Calculated properties

Crystal	Symmetry	Case	Method	Remark	Result	experiment
C10H8BrN3O2	P21/m	-	r2SCAN	doubtful	electron effective mass m* 8.76 m_0	-
NaHSe	P21/m	-	HSE06	-	distance from hydrogen to the closest atom in its first coordination shell 1.471 Å; longest H bond length in the first coordination shell 1.471 Å	-
Co<sub>3</sub>NiPt	R3m	uniaxial strain ∥ [010]: -1.5%	PET-OMat-S (machine-learned potential)	-	average volume per atom 12 A^3/atom	-
GeS<sub>2</sub>	I-42d	+1% equibiaxial strain in (100)	MS0	-	computed E<sub>g</sub> 3.3 eV	unstrained GeS2 (phase not stated): band gap = 3.4 eV
I<sub>3</sub>Si	R-3	-	TASK	-	hole eff. mass (directional harmonic avg.) 1.815 m_0	-
AuGa<sub>12</sub>PtSr<sub>2</sub>	I4/mmm	at the lattice parameters of Sr<sub>2</sub>PtAuAl<sub>12</sub>	r2SCAN	-	mean distance to the closest neighbouring atom 2.685 Å; mean radius of the first coordination shell around the gallium site 2.814 Å	-
CoGaNbRu	F-43m	at the lattice parameters of NbRuCoAl	WC	-	DOS within ~0.2 eV of E<sub>F</sub> 0.549 states/eV per atom; average electron speed at the Fermi level 2.586 10⁵ m/s; spin polarisation of the electronic states near the Fermi level 79.01 %; max. atomic spin moment m<sub>s</sub> 0.833 Bohr magnetons	-
Cs<sub>3</sub>F<sub>6</sub>In	Fm-3m	-	r2SCAN	-	E<sub>f</sub> -3.0 eV per atom	-
CaGeO<sub>6</sub>Se	P312	-	PBEsol	-	electron effective mass m* 0.56 m_0	-
CaFeN<sub>2</sub>Sr	C2/m	uniaxial strain ∥ [100]: -1.5%	PBEsol+DMFT	-	maximum dynamically screened moment of a d shell in the paramagnetic state 3.088 Bohr magnetons; largest instantaneous d-electron local moment 3.260 Bohr magnetons	-
BeMg3S4	I-42m	-	HSE06	-	computed E<sub>g</sub> 4.5 eV	-
C7H7NO2S4	P21/c	-	HSE06+D3	-	average volume per atom 12 A^3/atom	volume = 11.97 Å³/atom (100 K, diffraction)
Hf3Ti2C2N3	R3m	-	MACE-MPA-0 (machine-learned potential)	-	bulk modulus B<sub>0</sub> 256 GPa	-
MnCo2In	Fm-3m	-	PBEsol	-	min. optical phonon freq. at Γ (imag. as negative) 203.8 cm^-1	-
InN<sub>8</sub>Sc<sub>6</sub>Y	C2/m	+1% equibiaxial strain in (001)	SevenNet-0 (machine-learned potential)	-	average volume per atom 12 A^3/atom	-
UB12	Fm-3m	-	HSE06	-	DOS within ~0.4 eV of E<sub>F</sub> 0.185 states/eV per atom	-
S<sub>2</sub>Sb<sub>2</sub>Te	I4/mmm	-	PBEsol+D3	-	DOS within ~0.2 eV of E<sub>F</sub> 0.326 states/eV per atom	-
B1 SeY	-	uniaxial strain ∥ [001]: -0.8%	SevenNet-l3i5 (machine-learned potential)	-	total energy per atom referenced to zero strain 0.836 meV per atom; uniaxial stress (tension positive) -1.405 GPa	-
GaPd<sub>6</sub>	R-3	-	r2SCAN	-	ρ 11.25 g/cc; mean distance to the closest neighbouring atom 2.539 Å; cell parameter a 11.43 Å; unit-cell parameter c 2.773 Å; mean Ga-site bond distance (CN = 8) 2.597 Å	-
InSbSiTe4	-	sheet	LDA	doubtful	ionization potential (IP) 4.7 eV	-
TaPd	P4/mmm	-	HSE12s	-	elastic-constant Debye temperature T<sub>D</sub> 295.4 K	-
I<sub>2</sub>Li<sub>5</sub>N	Immm	-	B3LYP	-	computed minimum vertical band gap 4.237 eV	-
rhombohedral ZrMnZn3Hg	#160	+2.4% [0001] uniaxial strain	WC	-	computed E<sub>g</sub> 0.0 eV	-
SnCu3O4	Pc	-	optPBE-vdW	-	DOS within ~0.4 eV of E<sub>F</sub> 0.518 states/eV per atom; spin polarisation of the electronic states near the Fermi level -28.46 %; max. atomic spin moment m<sub>s</sub> 0.325 Bohr magnetons	-
PbSe	Pm-3m	at 4 GPa	SCAN	doubtful	DOS within ~0.2 eV of E<sub>F</sub> 0.379 states/eV per atom	-
Ba2MnZnO2SeS	P3m1	on the lattice of Sr2MnZnO2SeS	r2SCAN	-	max. atomic spin moment m<sub>s</sub> 4.317 Bohr magnetons	-
AgBa<sub>2</sub>O<sub>6</sub>Sb	I4/m	uniaxial strain ∥ [001]: +2.4%, transverse dimensions constant	r2SCAN	doubtful: two programs disagree under PBEsol	hole eff. mass (directional harmonic avg.) 3.503 m_0	-
Mo<sub>2</sub>NiTi	R-3m	-	PET-OMat-S (machine-learned potential)	-	elastic stiffness coefficient c<sub>11</sub> 187.1 GPa; elastic stiffness coefficient c<sub>12</sub> 209.7 GPa; elastic stiffness coefficient c<sub>13</sub> 120.8 GPa; elastic stiffness coefficient c<sub>33</sub> 294.3 GPa; elastic stiffness coefficient c<sub>44</sub> -284.5 GPa	-
Br<sub>3</sub>PbTl	Pm-3m	-	r2SCAN	-	average volume per atom 41 A^3/atom	-
MgPbSSe	P-6m2	+1.6% equibiaxial strain in (0001)	LDA	-	total energy per atom referenced to zero strain 3.589 meV per atom; average in-plane normal stress (+ tensile, − compressive) 1.713 GPa	-
NW	C2/m	-	LAK	doubtful: it includes the strain energy of another functional's geometry	energy per atom referenced to the P63mc structure 0.38 meV per atom	-
CuLa<sub>2</sub>OP<sub>2</sub>	C2/m	-0.5% equibiaxial strain in (001)	r2SCAN	doubtful: the gap is so narrow that the bands may be crossed or inverted	computed E<sub>g</sub> 0.0 eV	-